tetragonal HfZrIr2Co2In2 in P-4m2 by DFT (PBEsol) -> volume per atom 16.0 Å³/atom
tetragonal Ni3Ag3Sn2 in P4mm, -3.6% biaxial (001) strain at constant perpendicular cell length by PET-OMat-S (machine-learned potential) (remark: doubtful: it relaxed to a cell whose proportions differ from the given one's by over 8%) -> E_strain 32.27 meV per atom, average in-plane stress (tensile positive) -9.975 GPa
monoclinic MnGe7SeTe7 in Cm by PET-OMat-S (machine-learned potential) -> frequency of the lowest Γ-point optical mode (negative values denote imaginary frequencies) 38.19 cm^-1
Cr2C in I4/mcm by MACE-MPA-0 (machine-learned potential) -> volume per atom 8.7 Å³/atom
orthorhombic Ti5MoFe6 in Immm, +3.6% [100] uniaxial strain by DFT (PBEsol) -> volume per atom 12.6 Å³/atom
trigonal ScInSi2 in P-3m1, same cell size and shape as ScAlSi2 by AM05 -> D(E) averaged from about 0.2 eV below to about 0.2 eV above E_F 0.283 states/eV per atom
tetragonal Ti2AuAl in I4/mmm by DFT (r2SCAN) -> volume per atom 16.2 Å³/atom
Cd6S3Se2Te in R3m by DFT (r2SCAN) -> formation energy per atom -0.72 eV per atom
monoclinic Co4Ni3Ag in P2/m by OFR2 -> D(E) averaged from about 0.2 eV below to about 0.2 eV above E_F 0.972 states/eV per atom, spin polarization ratio near the Fermi energy -69.66 %, maximum spin magnetic moment on a single atom 1.787 μB
orthorhombic Fe5Si in Cmmm by DFT (PBEsol) -> volume per atom 10.6 Å³/atom
hexagonal ScAuSn in P-62m by OFR2 -> formation energy per atom -0.64 eV per atom
Li2TiF6 in P42/mnm, at 9 GPa by M08-HX -> calculated energy band gap 10.86 eV
triclinic C30H36Br2N2O4 in P-1, pressure: 1 GPa by HSE06+D3(BJ) -> CBM effective mass 2.87 m₀
rhombohedral Li2AgAsI6 in R-3, pressure: 2 GPa by hybrid DFT (HSE06) (remark: doubtful) -> CBM effective mass 0.43 m₀
orthorhombic Y3GaO6 in Cmc21, pressure: 5 GPa by DFT (PBEsol) -> calculated energy band gap 3.82 eV [observed: Y3GaO6 (Cmc21) at ambient pressure: band gap 5.49 eV (powder, UV-visible absorption)]
rhombohedral InAl3Sb2As2 in R3m, (0001)-plane biaxial strain: -2.25% by DFT (PBEsol) -> E_strain 10.33 meV per atom, average in-plane stress (tensile positive) -2.684 GPa